At the r2SCAN level, Ba2TiFeO6 (#225) shows a cell parameter a of 7.943 Å.
At the r2SCAN level, CaAu3Zn3 (#176) shows a cell parameter a of 8.437 Å, a c-axis lattice parameter of 4.148 Å, a ρ of 10.74 g/cm³, a mean nearest-neighbor separation of 2.655 Å and a shortest interatomic distance d_min of 2.614 Å.
At the r2SCAN level, BaGaSbF (#129) shows a cell parameter a of 4.862 Å, a c-axis lattice parameter of 8.418 Å, a ρ of 5.804 g/cm³, a mean nearest-neighbor separation of 2.748 Å and a shortest interatomic distance d_min of 2.713 Å.
According to r2SCAN, Be_Pd in VPd3 (#221) (sublattice concentration 1/24) has a cell parameter a of 3.869 Å, an average bond length at the dopant site (12 nearest neighbors) of 2.687 Å and a change in average atomic volume of -0.990 %.
At the HSE06 level, Sc4GeO8 (#12) shows a cell parameter a of 12.16 Å, a unit-cell edge length b of 3.090 Å, a c-axis lattice parameter of 9.902 Å, a ρ of 4.076 g/cm³, a mean nearest-neighbor separation of 1.965 Å and a conventional unit cell angle β of 123.6 deg.
At the r2SCAN level, BaZnGe (P63/mmc) shows a cell parameter a of 4.424 Å, a c-axis lattice parameter of 9.773 Å, a ρ of 5.520 g/cm³, a mean nearest-neighbor separation of 2.881 Å and a shortest interatomic distance d_min of 2.554 Å. In experiments on it, a = 4.457, c = 9.655 Å (diffraction).
At the r2SCAN level, Cd_Ag (next to 8 Ag and 4 Ga) in Ag6GaAl (#123) (sublattice concentration 1/24) shows a cell parameter a of 4.081 Å, a c-axis lattice parameter of 8.116 Å, an average bond length at the dopant site (12 nearest neighbors) of 2.918 Å and a change in average atomic volume of 0.691 %.
At the r2SCAN level, Hf_W (site 1 of 2) in TiTaW2Co12 (#38) (sublattice concentration 1/4) shows a cell parameter a of 5.058 Å, a unit-cell edge length b of 7.156 Å, a c-axis lattice parameter of 10.11 Å, an average bond length at the dopant site (12 nearest neighbors) of 2.579 Å and a change in average atomic volume of 1.107 %.
At the r2SCAN level, Cu_Pt in orthorhombic PtSi (12.5% Cu-doped) shows a cell parameter a of 5.556 Å, a unit-cell edge length b of 3.594 Å, a c-axis lattice parameter of 5.958 Å, an average bond length at the dopant site (10 nearest neighbors) of 2.620 Å and a change in average atomic volume of -1.356 %.
According to HSE06, vanadium replacing Cr in CrPO5 (#9) (sublattice concentration 1/4) has a cell parameter a of 7.194 Å, a unit-cell edge length b of 6.957 Å, a c-axis lattice parameter of 7.359 Å, a mean nearest-neighbor distance dNN of the dopant site of 1.536 Å and a change in average atomic volume of 0.448 %.
At the HSE06 level, Sn_Ge in orthorhombic MgGeN2 (sublattice concentration 1/8) shows a cell parameter a of 5.546 Å, a unit-cell edge length b of 6.631 Å, a c-axis lattice parameter of 5.202 Å, an average bond length at the dopant site (4 nearest neighbors) of 2.033 Å and a change in average atomic volume of 2.225 %.
According to r2SCAN+D3(BJ), SiTe2 (#15) has a cell parameter a of 9.338 Å, a unit-cell edge length b of 9.547 Å, a c-axis lattice parameter of 6.775 Å, a ρ of 4.520 g/cm³, a mean nearest-neighbor separation of 2.523 Å and an average distance from Te to its 2 nearest neighbors of 2.523 Å. Experiment gives SiTe2 (CdI2 type, P-3m1) a density of 4.39 g/cm³ (pycnometry).
According to r2SCAN, B_C (6-fold site) in UCrC2 (#62) (sublattice concentration 1/16) has a cell parameter a of 5.480 Å, a unit-cell edge length b of 3.134 Å, a c-axis lattice parameter of 10.69 Å, an average bond length at the dopant site (6 nearest neighbors) of 2.337 Å and a change in average atomic volume of 0.545 %.
According to r2SCAN+D3(BJ), HfSnS2Te2 (#10) has a cell parameter a of 6.576 Å, a unit-cell edge length b of 3.771 Å, a c-axis lattice parameter of 6.690 Å, a ρ of 6.208 g/cm³, a mean nearest-neighbor separation of 2.660 Å and a conventional unit cell angle β of 96.30 deg.
At the r2SCAN level, Ra substituting for Cs in Cs2NaFeBr6 (I4/mmm) (1 in 6) (remark: not the ground state) shows a cell parameter a of 7.723 Å, a c-axis lattice parameter of 10.88 Å, an average bond length at the dopant site (12 nearest neighbors) of 3.751 Å and a change in average atomic volume of -1.180 %.
At the r2SCAN level, Zr substituting for Ca in cubic antiperovskite Ca3GeO (Pm-3m) (1 in 21) shows a cell parameter a of 4.689 Å, an average bond length at the dopant site (2 nearest neighbors) of 2.353 Å and a change in average atomic volume of -0.949 %.